With HSEsol, we obtain for Cu replacing Ir (Cu_Ir) (site 1 of 2) in NbWIr3Co3 [Amm2] (1 in every 12 substituted) a density of states within about 0.4 eV of the Fermi energy of 0.351 states/eV per atom, a spin polarization around the Fermi energy of 12.58 %, a total spin magnetic moment of the cell of 14.4 μ_B and a largest on-site spin moment of 1.847 μ_B.

With HSE, we obtain for niobium(001) [Cccm] (14.4 Å slab) a theoretical energy gap of 0.00 eV. When bulk Nb (Im-3m) is measured, the band gap is 0 eV (a metal, no gap).

With HSE, we obtain for a neutral Nb-on-Mo antisite in NbW5Mo2 [I4/mmm] (32-atom cell) a density of states within about 0.4 eV of the Fermi energy of 0.340 states/eV per atom.

With DFT-LDA, we obtain for neutral antisite As on the In sublattice (As_In) (site 3 of 7) in In7PAs4Sb2 [R3m] (42-atom simulation cell) a total spin magnetic moment of the cell of 0.000 μ_B and a largest on-site spin moment of 0.000 μ_B.

With r²SCAN, we obtain for Pb replacing Hf (Pb_Hf) in Hf2GaN [R-3m] (1 in every 14 substituted) a substitution energy of 3.10 eV.

With GGA-PBEsol, we obtain for Sc2PdCu [P4/mmm] a formation energy from the elements of -0.59 eV per atom.

Calculations on Cu6InSi [Pmm2] with HISS yield a density of states within about 0.4 eV of the Fermi energy of 0.216 states/eV per atom.

With GGA-PBEsol, we obtain for Cs15KCd8Pb8 [Cm] a theoretical widest band gap in the vicinity of the Fermi level of 0.210 eV and a theoretical occupied-unoccupied gap of 0.210 eV.

Calculations on BaO6Br2 [C2/c] with HSE yield a theoretical energy gap of 6.17 eV.

Calculations on TiCrAl4Ga2 [P4/mmm] with GGA-PBEsol (remark: doubtful) yield a mixing enthalpy with respect to P4/mmm TiCrAl6 and P4/mmm TiCrGa6 of -14.46 meV atom⁻¹.

Calculations on neutral antisite Al on the Pt sublattice (Al_Pt) in RhPtNiAl3 [P4mm] (24-atom simulation cell) with OFR2 yield a density of states within about 0.4 eV of the Fermi energy of 0.357 states/eV per atom.

With r2SCAN+SOC, we obtain for a neutral vacant Sn site (Va_Sn) (10-fold site) in PtNi2Sn4 [R-3m] (supercell size: 28 atoms, reference: pure elements) (remark: doubtful: it includes the strain energy of another functional's geometry) an E_f of 1.37 eV.

Calculations on Pd5Cu3 [Cmmm] with r2SCAN+SOC yield a density of states within about 0.4 eV of the Fermi energy of 0.850 states/eV per atom.

With MACE-MPA-0 (machine-learned potential), we obtain for Bi4YIn3O12 [P1] a formation energy from the elements of -1.78 eV per atom.

Calculations on TiNb4C4(001) [I4/m] (6.7 Å slab) with r2SCAN+SOC yield a work function Φ of 3.54 eV.

With PET-OMat-S (machine-learned potential), we obtain for VRuTe3 [R-3] a C44 of 51.08 GPa, a max. Γ phonon freq. (computed cell) of 206.0 1/cm, a Poisson's ratio (Voigt–Reuss–Hill average) of 0.294, a polycrystalline longitudinal elastic wave velocity vl of 3.666 km/s, an aggregate shear-wave velocity VS of 1.982 km/s and a ΘD (elastic) of 230.1 K.

With SOGGA, we obtain for neutral antisite vanadium on the Fe sublattice in VFePt2 [P4/mmm] (32-atom simulation cell) (remark: doubtful) a density of states within about 0.4 eV of the Fermi energy of 0.892 states/eV per atom, a spin polarization around the Fermi energy of -50.09 %, a total spin magnetic moment of the cell of 9.351 μ_B and a largest on-site spin moment of 2.729 μ_B.

With HSE, we obtain for Co5Pd(10-10) [P-3m1] (4.4 Å slab) a theoretical energy gap of 0.00 eV.

With r²SCAN, we obtain for AuAg6Zn2(110) [C2/m] (11.4 Å slab) a γ_surf of 1.08 J/m².

With TM, we obtain for Cr replacing Hf (Cr_Hf) in hexagonal hafnium diboride (1 in every 8 substituted) (remark: doubtful) a density of states within about 0.4 eV of the Fermi energy of 0.207 states/eV per atom, a total spin magnetic moment of the cell of 0.033 μ_B and a largest on-site spin moment of 0.039 μ_B.

Calculations on neutral antisite S on the W sublattice (S_W) in a sheet of WMoS3Se (36-atom simulation cell) with GGA-PBEsol (remark: doubtful) yield a valence band maximum below the vacuum level of 5.38 eV.

With SCAN+rVV10, we obtain for TaWAu [P4/nmm] a density of states within about 0.2 eV of the Fermi energy of 0.663 states/eV per atom.

Calculations on NbIrCu4 [F-43m] with r2SCAN+SOC yield a density of states within about 0.4 eV of the Fermi energy of 0.329 states/eV per atom.

Calculations on Br replacing O (Br_O) (site 2 of 3) in Ruddlesden–Popper Sr3V2O7 (1 in every 28 substituted) with r²SCAN yield a mean shortest interatomic distance from the doping site of 2.554 angstrom.

Calculations on tetragonal calcium titanate perovskite with GGA-PBEsol yield a volume of 11.1 Å^3/atom. Experiment gives it a volume of 11.76 Å³/atom (298 K, diffraction).

With r2SCAN+D3(BJ), we obtain for ordered Ta0.75Nb0.25S2 [R3m] (remark: doubtful: the cells may differ in a second way, such as a distortion that only some of them made, so their differences needn't come from the stated change) a density of states within about 0.4 eV of the Fermi energy of 0.571 states/eV per atom and a mixing enthalpy with respect to R3m TaS2 and R3m NbS2 of -5.243 meV atom⁻¹.

Calculations on michenerite (PdBiTe) with r²SCAN yield a density of states within about 0.4 eV of the Fermi energy of 0.419 states/eV per atom.

With r²SCAN, we obtain for ordered GeS0.5Te0.5(010) [P21/m] (4.0 Å slab) a γ_surf of 0.18 J/m².

Calculations on the (010) surface of CrAs2 [Cmc21] (5.7 Å film) with r²SCAN yield a largest on-site spin moment of 3.205 μ_B.

Calculations on Ac2S2Te [P-3m1] with r²SCAN yield a conduction-band effective mass of 0.57 mₑ.

With GGA-PBEsol, we obtain for Pt8Au [I4/mmm] a density of states within about 0.4 eV of the Fermi energy of 1.462 states/eV per atom.

With HSE, we obtain for YNbSn(100) [P4/nmm] (4.2 Å slab) a theoretical energy gap of 0.00 eV.